Simulation summary

Calculations on WMoN₂ (R3) (+2.4% (11-20) biaxial strain) with DFT (r2SCAN) yield an average DOS within approximately ±0.4 eV of the Fermi level of 0.467 states/eV per atom.

With HSEsol, we obtain for rhombohedral GeTe a computed band gap of 0.5 eV. In the lab, GeTe (R3m) shows an optical gap of 0.8 eV (crystalline, approximate absorption edge, probably Burstein-shifted above the true gap).

With DFT (PBE), we obtain for IrSi (P2₁3) a formation enthalpy of -0.6 eV/atom. Measurements on IrSi (Pnma) find a formation enthalpy of -134 kJ/mol (298 K).

With DFT (PBE), we obtain for Heusler Ni2FeSi (Fm-3m) an elastic stiffness coefficient c12 of 190.1 GPa, an elastic stiffness coefficient c44 of 90.99 GPa, a largest local spin magnetic moment μ_spin of 2.708 μB and a Poisson's ratio from the Hill-averaged bulk and shear moduli of 0.430.

Calculations on SrSnTi2O6 (P4/mmm) (at 4 GPa) with r2SCAN+rVV10 yield a computed direct gap E_g,dir of 1.837 eV.

Calculations on ScTa₂Fe (P4/mmm) with DFT-LDA yield a computed band gap of 0.0 eV.

With DFT (r2SCAN), we obtain for GaAlN₂ (P3m1) (+1.5% (0001) biaxial strain) a mean clamped-ion dielectric constant of 4.827, a directionally averaged long-wavelength refractive index of 2.197 and an optical anisotropy Δn (n_e − n_o) of 0.016. Experiment gives Al0.5Ga0.5N (alloy, P63mc) an electronic permittivity of 4.4 (film, in the basal plane, infrared ellipsometry).

Calculations on Mg2ZnO3 (P-3m1) (+1% biaxial strain in the (11-20) plane, other dimensions held) with WC yield a hole conductivity effective mass (directional harmonic mean) of 1.076 mₑ.

Calculations on Cd₂Mg₂S₃Se (Pmm2) with PET-MAD-S 1.6+D3(BJ) (machine-learned potential) (remark: without LO-TO splitting) yield an ω_max(Γ) of 362 cm^-1.

With rev-vdW-DF2, we obtain for PbGeO2 (Cm) a computed band gap of 1.5 eV.

Calculations on BaSrV₂O₆ (P-6m2) (in the ferromagnetic phase) with DFT (r2SCAN) yield a largest local spin magnetic moment μ_spin of 0.077 μB.

With DFT (PBE), we obtain for InAlO3 (C2/m) a conduction-band effective mass of 0.24 mₑ.